{"formula": "bowieite (Rh2S3)", "xc": "r2SCAN", "V/N [A^3/atom]": 15.8, "experiment": "volume 15.54 Å³/atom (diffraction)"}
{"formula": "Y4O4Se3", "sg": "Amm2", "xc": "r2SCAN", "V/N [A^3/atom]": 18.0}
{"formula": "CaCd2As2", "sg": "P-3m1", "xc": "r2SCAN", "V/N [A^3/atom]": 24.2, "experiment": "volume 23.99 Å³/atom (diffraction)"}
{"formula": "UK2O4", "sg": "I4/mmm", "xc": "r2SCAN", "V/N [A^3/atom]": 17.8, "experiment": "volume 17.62 Å³/atom (diffraction)"}
{"formula": "Dy2O2CN2", "sg": "P-3m1", "xc": "r2SCAN", "V/N [A^3/atom]": 13.8}
{"formula": "β-FeMoO4", "sg": "C2/m", "xc": "r2SCAN+U", "V/N [A^3/atom]": 13.8}
{"formula": "Ga2Mg2BaN4", "sg": "Cm", "xc": "r2SCAN", "V/N [A^3/atom]": 13.4}
{"formula": "BiMnO4", "sg": "I41/amd", "xc": "r2SCAN+U", "V/N [A^3/atom]": 14.0}
{"formula": "BaPtAs", "sg": "P213", "xc": "r2SCAN+rVV10", "V/N [A^3/atom]": 25.4}
{"formula": "ZnGeAsP", "sg": "Cc", "xc": "r2SCAN", "V/N [A^3/atom]": 21.2}
{"formula": "Ta2BaO6", "sg": "Pmma", "xc": "r2SCAN", "V/N [A^3/atom]": 14.1}
{"formula": "Rh3Np", "sg": "Pm-3m", "xc": "r2SCAN", "V/N [A^3/atom]": 16.2, "experiment": "volume 16.41 Å³/atom (diffraction)"}
{"formula": "RuMg2H6", "sg": "Fm-3m", "xc": "r2SCAN", "V/N [A^3/atom]": 8.0}
{"formula": "BaCl2·2H2O", "sg": "P21/c", "xc": "r2SCAN", "V/N [A^3/atom]": 14.5, "experiment": "volume 14.52 Å³/atom (diffraction)"}
{"formula": "BaSnAs2O8", "sg": "C2/m", "xc": "r2SCAN", "V/N [A^3/atom]": 15.2}
{"formula": "UAuRbTe3", "sg": "Cmcm", "xc": "r2SCAN+rVV10", "V/N [A^3/atom]": 33.3}
{"formula": "MnNa6S4", "sg": "P63mc", "xc": "r2SCAN", "V/N [A^3/atom]": 21.9, "experiment": "volume 22.37 Å³/atom (diffraction)"}
{"formula": "orthorhombic Ni2La3O7", "sg": "Cmcm", "xc": "r2SCAN+U", "V/N [A^3/atom]": 12.7, "experiment": "volume 12.56 Å³/atom (diffraction)"}
{"formula": "BiSrO2Br", "sg": "Cmcm", "xc": "r2SCAN", "V/N [A^3/atom]": 21.3, "experiment": "volume 20.88 Å³/atom (diffraction)"}
{"formula": "Nb2SnO6", "sg": "R3m", "xc": "r2SCAN", "V/N [A^3/atom]": 13.9, "experiment": "Nb2SnO6 (C2/c): volume 12.87 Å³/atom (diffraction)"}
{"formula": "FeNi3Se4", "sg": "P-43m", "xc": "r2SCAN", "V/N [A^3/atom]": 19.4}
{"formula": "RbP4N7", "sg": "Pnma", "xc": "r2SCAN", "V/N [A^3/atom]": 12.0}
{"formula": "rutile NbO2", "sg": "P42/mnm", "xc": "r2SCAN", "V/N [A^3/atom]": 11.8, "experiment": "NbO2 (I41/a): volume 11.59 Å³/atom (diffraction)"}
{"formula": "BiIrTe", "sg": "P213", "xc": "r2SCAN", "V/N [A^3/atom]": 23.6}
{"formula": "Zn2OS", "sg": "I-42d", "xc": "r2SCAN", "V/N [A^3/atom]": 15.2}
{"formula": "U2Cs2O7", "sg": "C2/m", "xc": "r2SCAN", "V/N [A^3/atom]": 19.9}
{"formula": "ScCuSeS", "sg": "C2/m", "xc": "r2SCAN", "V/N [A^3/atom]": 19.6}
{"formula": "NiSrC2", "sg": "Amm2", "xc": "r2SCAN", "V/N [A^3/atom]": 14.0}
{"formula": "Ti4GeN3", "sg": "P63/mmc", "xc": "r2SCAN", "V/N [A^3/atom]": 11.1}
{"formula": "TaCu3Se3S", "sg": "R3m", "xc": "r2SCAN", "V/N [A^3/atom]": 22.2}
{"formula": "NiSnP2O8", "sg": "P21/m", "xc": "r2SCAN+U", "V/N [A^3/atom]": 11.6}
{"formula": "SnLaSbO6", "sg": "P312", "xc": "r2SCAN", "V/N [A^3/atom]": 14.3}